{"compound": "CuAu-type In0.5Ga0.5As", "method": "TPSS", "volume [Å^3/atom]": 26.2}
{"compound": "ordered Hg0.5Zn0.5Se", "space_group": "P3m1, no. 156", "system": "under uniaxial strain of -1% in the [0001] direction", "method": "GGA-PBEsol", "strain energy Es [meV per atom]": 0.706, "uniaxial stress (tension positive) [GPa]": -0.818}
{"compound": "NiCo3Ru3", "space_group": "R3m, no. 160", "method": "GGA-PBEsol", "lattice parameter a [angstrom]": 2.584, "c-axis length [angstrom]": 43.05, "theoretical density [g/cm3]": 10.78, "average nearest-neighbor distance [angstrom]": 2.493, "d_min(Co–first shell) [angstrom]": 2.425, "longest Co–neighbour distance in the first coordination sphere [angstrom]": 2.584}
{"compound": "CuSbS2", "space_group": "P3m1, no. 156", "method": "DFT-LDA", "computed electronic band gap [eV]": 0.00, "measured": "CuSbS2 (Pnma): optical gap = 1.4 eV (taken as an indirect edge, at an unstated temperature, by diffuse reflectance, on a powder)"}
{"compound": "Pb2ZrTiO6", "space_group": "I4/m", "method": "GGA-PBEsol", "theoretical density [g/cm3]": 8.309, "average nearest-neighbor distance [angstrom]": 2.111, "lattice parameter a [angstrom]": 5.655, "c-axis length [angstrom]": 8.119, "⟨d⟩ from the Pb site to its 12 NNs [angstrom]": 2.849}
{"compound": "CsPbCl2Br", "space_group": "P4/mmm", "system": "+2.4% biaxial strain in the (100) plane", "method": "PET-OMAD-S+D3(BJ) (machine-learned potential)", "volume [Å^3/atom]": 37.3}
{"compound": "Ga3YN4", "space_group": "P3m1", "method": "GGA-PBEsol", "remark": "without LO-TO splitting", "highest-frequency Γ mode without LO–TO splitting [cm-1]": 719}
{"compound": "NbKO2S", "space_group": "P4mm, no. 99", "method": "MACE-MPA-0 (machine-learned potential)", "remark": "without LO-TO splitting", "highest-frequency Γ mode without LO–TO splitting [cm-1]": 474}
{"compound": "NiMg3Sr4F16", "space_group": "Cm, no. 8", "method": "PBE+U", "formation energy [eV/atom]": -3.84}
{"compound": "pyrite-type MgTe2", "method": "PET-OMat-S+D3(BJ) (machine-learned potential)", "bulk modulus B [GPa]": 45}
{"compound": "ordered Sn0.25Ge0.25Si0.5O2", "space_group": "P1, no. 1", "method": "GGA-PBE", "longest Sn–neighbour distance in the first coordination sphere [angstrom]": 1.977}
{"compound": "Sr4SbNbS8", "space_group": "C2/m, no. 12", "method": "GGA-PBE", "remark": "doubtful: the average over energy may be far from the value at the Fermi level itself, and can even change the other way", "DOS near EF (about ±0.4 eV) [states/eV per atom]": 0.193}